Computed values

Q: What does PBE give for PdAu3Cu (P3m1)?
A: The volume per atom is 18.9 A^3/atom.

Measurements on VO (Fm-3m) find a volume of 8.57 Å³/atom (diffraction).
Q: What does r²SCAN+rVV10 give for rock-salt VO (Fm-3m)?
A: The volume per atom is 9.0 A^3/atom.

When SrSe (Fm-3m) is measured, the volume is 30.23 Å³/atom (diffraction).
Task: estimate the PBE+D3 result for B1 SrSe.
Answer: volume per atom 30.6 A^3/atom

Q: What does PET-OMat-S (machine-learned potential) give for PdCoB2 (P2_1/m)?
A: The volume per atom is 9.2 A^3/atom.

Task: estimate the PBE result for Zn2SeTe (P3m1).
Answer: volume per atom 26.4 A^3/atom

Task: estimate the r2SCAN result for Cd2SeTe (R3m).
Answer: volume per atom 32.0 A^3/atom

Task: estimate the PBEsol result for InAlPSb (Pmm2) (at 0.5 GPa).
Answer: volume per atom 21.5 A^3/atom

In the lab, GaP (F-43m) shows a volume of 20.24 Å³/atom (diffraction).
Q: What does GFN1-xTB (tight binding) give for zinc-blende GaP (F-43m)?
A: The volume per atom is 22.5 A^3/atom.

Q: What does PBE give for Zr2GeO6 (P-3m1)?
A: The volume per atom is 10.6 A^3/atom.

Task: estimate the MEAM (force field) result for CoCu (R-3m) (-1.5% uniaxial strain along [11-20]).
Answer: volume per atom 11.6 A^3/atom

In the lab, NbAs (I41md) shows a volume of 17.39 Å³/atom (diffraction).
Task: estimate the PBE result for NbAs (Fm-3m).
Answer: volume per atom 18.5 A^3/atom

Q: What does PBEsol give for Mo6RuNi (Pm-3) (-3% uniaxial strain along [001])?
A: The volume per atom is 14.4 A^3/atom.

Q: What does PET-MAD-S 1.6 (machine-learned potential) give for Ge2Bi2Te5 (Cm)?
A: The volume per atom is 33.4 A^3/atom.

Task: estimate the GFN1-xTB (tight binding) result for Al5P3As2 (R3m).
Answer: volume per atom 21.5 A^3/atom

Q: What does PBEsol give for Nb2TiVSi4 (Pmm2) (+2.4% uniaxial strain along [100])?
A: The volume per atom is 14.6 A^3/atom.

Task: estimate the PET-OMat-S (machine-learned potential) result for MgZn2O3 (Cm).
Answer: volume per atom 12.3 A^3/atom

Task: estimate the PBE result for Ba2ZrTiO6 (Amm2).
Answer: volume per atom 14.1 A^3/atom

Task: estimate the PBEsol result for In4Ga3As3Sb4 (Cm) (at 3 GPa).
Answer: volume per atom 27.7 A^3/atom

Task: estimate the PBEsol result for Y2InN3 (I4/mmm).
Answer: volume per atom 13.8 A^3/atom

Experiment gives unstrained FeSb2S4 (Pnma) a volume of 21.65 Å³/atom (diffraction).
Task: estimate the r2SCAN result for berthierite (FeSb2S4) (Pnma) (-0.8% uniaxial strain along [100]) (remark: doubtful).
Answer: volume per atom 20.3 A^3/atom

Q: What does PET-MAD-S 1.6+D3(BJ) (machine-learned potential) give for zinc blende GeC?
A: The volume per atom is 11.8 A^3/atom.

Task: estimate the GFN1-xTB (tight binding) result for ZnCdGa4O8 (F-43m) (at 2.5 GPa).
Answer: volume per atom 11.6 A^3/atom

Q: What does PBEsol give for Fe4PtNi5 (P2/m) (-4.5% biaxial strain in the (100) plane)?
A: The volume per atom is 10.7 A^3/atom.

Q: What does rev-vdW-DF2 give for W2SeTe3 (P3m1)?
A: The volume per atom is 24.2 A^3/atom.